We ran DFT-PBEsol on In2S3 (C2/m) (+3% biaxial strain in the (001) plane) (remark: without LO-TO splitting) and found that its highest-frequency Γ mode without LO–TO splitting is 295 cm⁻¹. In experiments on unstrained In2S3 (beta, I41/amd), the highest zone-centre phonon is 368 cm⁻¹ (300 K, Raman).

We ran DFT-PBEsol on MgCd₂HgSe₄ (Pmm2) and found that its calculated E_g is 0.46 eV.

When Ca₂Au₂SeTeF₂ (P4mm) is calculated with DFT-r2SCAN, the electron effective mass is 0.25 m_0.

We ran PBEsol+D3 on Zn₃Te₂Cl₂ (I2₁3) (remark: without LO-TO splitting) and found that its highest-frequency Γ mode without LO–TO splitting is 258 cm⁻¹.